Calculated properties

At the EAM (force field) level, nickel (space group Fm3̄m) (+1.6% axial strain in the [001] direction) shows an atomic volume of 10.9 Å^3/atom. Measurements on unstrained Ni (Fm-3m) find a volume of 10.94 Å³/atom (diffraction).
According to DFT-LDA, ordered In₀.₂Ga₀.₈P (space group I4̄) has a reciprocal of the direction-averaged inverse hole effective mass of 0.186 m_0.